Simulation summary

crystal & space group & system & theory & remark & result & experimental value \\
\hline
TaNb5Ir2 & P-4m2 & Zr substituting for Nb (site 2 of 2), 1 in 20 & r2SCAN & - & a-axis lattice constant 5.150 Å; unit-cell parameter c 5.174 Å; average bond length at the dopant site (14 nearest neighbors) 3.019 Å; relative change in mean atomic volume 0.585 % & - \\
Ir$_3$Mo & P6$_3$/mmc, No. 194 & Fe$_{Mo}$ center, 1 in 6 & r2SCAN & - & a-axis lattice constant 5.497 Å; unit-cell parameter c 4.394 Å; average bond length at the dopant site (12 nearest neighbors) 2.735 Å; relative change in mean atomic volume -0.564 % & - \\
Ba$_2$LaO$_6$Ta & R$\bar{3}$, No. 148 & F$_{O}$ center, 1 in 18 & r2SCAN & - & a-axis lattice constant 6.132 Å; unit-cell parameter c 14.96 Å; ⟨d$_{NN}$⟩ at the dopant site 2.275 Å; relative change in mean atomic volume 0.804 % & - \\
BiI$_6$K$_2$Rb & R3, No. 146 & Sr$_{K}$ center (site 1 of 2), 1 in 8 & r2SCAN & - & a-axis lattice constant 8.671 Å; unit-cell parameter c 23.12 Å; average bond length at the dopant site (6 nearest neighbors) 3.310 Å; relative change in mean atomic volume -0.031 % & - \\
Ca3Ag3As2Sb & P31m & - & r2SCAN & - & a-axis lattice constant 7.313 Å; unit-cell parameter c 4.361 Å & - \\
glaserite-type K$_3$O$_8$ScV$_2$ & - & Ba$_{K}$ center (12-fold site), 11.1% Ba & r2SCAN & - & a-axis lattice constant 5.739 Å; unit-cell parameter c 7.378 Å; average bond length at the dopant site (12 nearest neighbors) 3.058 Å; relative change in mean atomic volume -1.144 % & - \\
Ca$_2$CoRuSn$_4$ & Pm, No. 6 & - & r2SCAN & - & a-axis lattice constant 4.256 Å; lattice parameter b 7.441 Å; unit-cell parameter c 5.881 Å; density ρ 6.838 g cm⁻³; average nearest-neighbor distance ⟨d$_{NN}$⟩ 2.755 Å; average nearest-neighbor distance around Co (CN = 9) 2.835 Å & - \\
SnGeSi3 & R-3m & Mg substituting for Sn, 1 in 6 & r2SCAN & - & a-axis lattice constant 3.999 Å; unit-cell parameter c 50.37 Å; average bond length at the dopant site (4 nearest neighbors) 2.549 Å; relative change in mean atomic volume -0.592 % & - \\
N$_4$Sc$_3$Ti & Cmmm, No. 65 & H$_{N}$ center (next to 5 Sc and 1 Ti), 1 in 16 & r2SCAN & - & a-axis lattice constant 6.267 Å; lattice parameter b 8.860 Å; unit-cell parameter c 3.121 Å; average bond length at the dopant site (6 nearest neighbors) 2.319 Å; relative change in mean atomic volume 0.358 % & - \\
BiSbSc$_2$Te$_6$ & P1, No. 1 & Cd$_{Sc}$ center (site 2 of 2), 1 in 6 & r2SCAN+D3(BJ) & - & a-axis lattice constant 4.215 Å; lattice parameter b 7.356 Å; unit-cell parameter c 10.48 Å; average bond length at the dopant site (6 nearest neighbors) 3.119 Å; relative change in mean atomic volume 0.145 % & - \\
ordered Si$_{0.5}$Sn$_{0.5}$ & P3m1, No. 156 & Pb$_{Sn}$ center (site 1 of 4), 1 in 16 & r2SCAN & - & a-axis lattice constant 4.256 Å; unit-cell parameter c 13.92 Å; average bond length at the dopant site (4 nearest neighbors) 2.653 Å; relative change in mean atomic volume 0.536 % & - \\
Ba$_2$BiO$_6$Sn & Fm$\bar{3}$m, No. 225 & - & r2SCAN & - & a-axis lattice constant 8.513 Å & - \\
C40 Si$_2$Ta & P6$_4$22, No. 181 & - & r2SCAN & - & a-axis lattice constant 4.780 Å; unit-cell parameter c 6.554 Å & a = 4.77, c = 6.55 Å \\
V6MoAl & Amm2 & Ni substituting for Al, 1 in 4 & r2SCAN & - & a-axis lattice constant 4.208 Å; lattice parameter b 6.042 Å; unit-cell parameter c 8.523 Å; average bond length at the dopant site (14 nearest neighbors) 2.764 Å; relative change in mean atomic volume -1.146 % & - \\
Ag$_2$O$_3$ & Fdd2, No. 43 & In$_{Ag}$ center, 25% In & HSE06 & - & a-axis lattice constant 11.02 Å; lattice parameter b 13.27 Å; unit-cell parameter c 3.494 Å; average bond length at the dopant site (4 nearest neighbors) 2.213 Å; relative change in mean atomic volume -2.058 % & - \\
Bi2O2Te & I4/mmm & Se substituting for O, 1 in 10 & r2SCAN & - & a-axis lattice constant 4.095 Å; unit-cell parameter c 13.02 Å; average bond length at the dopant site (4 nearest neighbors) 2.787 Å; relative change in mean atomic volume 7.341 % & - \\
wurtz-stannite Cu$_2$MgS$_4$Si & - & Rh$_{Cu}$ center, 1 in 8 & r2SCAN & - & a-axis lattice constant 7.531 Å; lattice parameter b 6.421 Å; unit-cell parameter c 6.200 Å; average bond length at the dopant site (4 nearest neighbors) 2.401 Å; relative change in mean atomic volume 0.525 % & - \\
Mg2Au9Ag & P4/mmm & - & r2SCAN & - & a-axis lattice constant 4.094 Å; unit-cell parameter c 12.41 Å & - \\
ZrPdAs & P31m & - & r2SCAN & - & a-axis lattice constant 6.731 Å; unit-cell parameter c 3.964 Å & - \\
CaGa$_3$Rh & I4mm, No. 107 & Si$_{Ga}$ center (8-fold site), 1 in 15 & r2SCAN & - & a-axis lattice constant 4.218 Å; unit-cell parameter c 10.64 Å; average bond length at the dopant site (8 nearest neighbors) 2.744 Å; relative change in mean atomic volume -0.663 % & - \\
AlCo$_8$TaTi$_2$ & Pmm2, No. 25 & vanadium replacing titanium (next to 2 Al, 12 Co and 2 Ti), 1 in 4 & r2SCAN & doubtful & a-axis lattice constant 4.670 Å; lattice parameter b 4.682 Å; unit-cell parameter c 6.775 Å; average bond length at the dopant site (16 nearest neighbors) 2.777 Å; relative change in mean atomic volume -0.119 % & - \\
SrMgPdGe2 & I-4m2 & - & r2SCAN & - & a-axis lattice constant 4.318 Å; unit-cell parameter c 11.15 Å & - \\
HfZr2TaSe8 & P2/m & - & rVV10 & - & a-axis lattice constant 6.483 Å; lattice parameter b 3.733 Å; unit-cell parameter c 12.41 Å & - \\
Cl$_3$KMn & I4/mcm, No. 140 & S$_{Cl}$ center (2-fold site), 1 in 24 & HSE06 & - & a-axis lattice constant 6.990 Å; unit-cell parameter c 10.22 Å; average bond length at the dopant site (2 nearest neighbors) 2.518 Å; relative change in mean atomic volume -0.745 % & - \\
rhombohedral Bi$_2$Te$_3$ & R$\bar{3}$m, No. 166 & Se$_{Bi}$ center, 12.5% Se & r2SCAN+rVV10 & - & a-axis lattice constant 4.378 Å; unit-cell parameter c 31.14 Å; average bond length at the dopant site (6 nearest neighbors) 3.254 Å; relative change in mean atomic volume -1.462 % & - \\
AlAsIn$_7$P$_7$ & Pm, No. 6 & - & r2SCAN & - & a-axis lattice constant 7.196 Å; lattice parameter b 4.155 Å; unit-cell parameter c 13.78 Å & - \\
AlN & F$\bar{4}$3m, No. 216 & Te$_{Al}$ center, 1 in 27 & r2SCAN & - & a-axis lattice constant 4.407 Å; average bond length at the dopant site (4 nearest neighbors) 2.202 Å; relative change in mean atomic volume 2.558 % & - \\
CuRh$_2$Sr$_3$ & R$\bar{3}$c, No. 167 & - & r2SCAN & - & a-axis lattice constant 8.645 Å; unit-cell parameter c 14.92 Å & - \\
STi & P$\bar{6}$m2, No. 187 & Al$_{Ti}$ center, 1 in 18 & r2SCAN & - & a-axis lattice constant 3.265 Å; unit-cell parameter c 3.220 Å; average bond length at the dopant site (6 nearest neighbors) 2.493 Å; relative change in mean atomic volume 0.230 % & - \\
K$_2$O$_3$Pb$_2$ & I2$_1$3, No. 199 & - & r2SCAN & - & a-axis lattice constant 8.450 Å & a = 8.42 Å (cubic, X-ray diffraction) \\
SrY2Te4 & Cmcm & Bi substituting for Te (next to 4 Y), 1 in 16 & r2SCAN & - & a-axis lattice constant 4.440 Å; lattice parameter b 14.48 Å; unit-cell parameter c 15.22 Å; average bond length at the dopant site (4 nearest neighbors) 3.159 Å; relative change in mean atomic volume 0.404 % & - \\
HfN$_2$W & P$\bar{6}$, No. 174 & - & r2SCAN & - & a-axis lattice constant 5.231 Å; unit-cell parameter c 5.826 Å; density ρ 14.08 g cm⁻³; average nearest-neighbor distance ⟨d$_{NN}$⟩ 2.091 Å; average nearest-neighbor distance around Hf (CN = 3) 2.166 Å & - \\